Fr<sub>2</sub>CsBr<sub>5</sub> [C2/m] by r2SCAN+rVV10 => E<sub>form</sub> -1.51 eV/atom
Os4Pt [P63/mmc] by r²SCAN => mean atomic volume 14.3 Å³/atom
CrSeI [F-43m] by r²SCAN => mean atomic volume 27.8 Å³/atom
KAuS2 [Pmmm] by HSEsol => net magnetic moment μ 0.00 Bohr magnetons per atom
LaB3O6 [P21] by GGA-PBE => modulus of rigidity (G) 99 GPa, Young's modulus E 240 GPa
Mn<sub>2</sub>CrTi<sub>2</sub>N<sub>5</sub> [R3m] by r2SCAN+rVV10 => calculated band-gap energy 0.74 eV
TaIrB<sub>2</sub> [Pnma] by GGA-PBE => E<sub>form</sub> -0.50 eV/atom
Th3Ni3Bi4 [I-43d] by r²SCAN => crystallographic density D<sub>x</sub> 12.06 g/cc, signed distance to the hull of all other phases (positive above) -124 meV atom⁻¹, cohesive energy 4.81 eV/atom
FrTlLu<sub>2</sub>Se<sub>4</sub> [P-6m2] by HSEsol => calculated direct band gap 2.29 eV, crystallographic density D<sub>x</sub> 7.82 g/cc, signed distance to the hull of all other phases (positive above) 3 meV atom⁻¹
Cs4CdAs2 [R-3m] by HSE => calculated band-gap energy 1.15 eV
Cu<sub>5</sub>Fe<sub>3</sub>Se<sub>6</sub>Cl<sub>2</sub> [I-43m] by r²SCAN => largest site-resolved magnetic moment 3.41 μB, magnetic polarization J 0.00 T, energy by which FM order is favored over the best competing order -364 meV per magnetic atom
KH<sub>2</sub>PO<sub>4</sub> [Cc] by r²SCAN => mean atomic volume 12.1 Å³/atom; vs measured: KH2PO4 (Fdd2): volume 11.85 Å³/atom (diffraction)
NaMnP [P4/nmm] by HSE => largest site-resolved magnetic moment 4.13 μB, magnetic polarization J 0.00 T; vs measured: ordered moment 3.63 μB (for Mn, at 15 K, by neutron diffraction)
Cs<sub>2</sub>TlNbTe<sub>4</sub> [I-42d] by r2SCAN+rVV10 => net magnetic moment μ 0.00 Bohr magnetons per atom
KFe<sub>2</sub>F<sub>7</sub> [Cmc2<sub>1</sub>] by r2SCAN+U => crystallographic density D<sub>x</sub> 3.21 g/cc, signed distance to the hull of all other phases (positive above) 20 meV atom⁻¹
MoI<sub>2</sub>Cl [Amm2] by r2SCAN+rVV10 => E<sub>form</sub> -0.66 eV/atom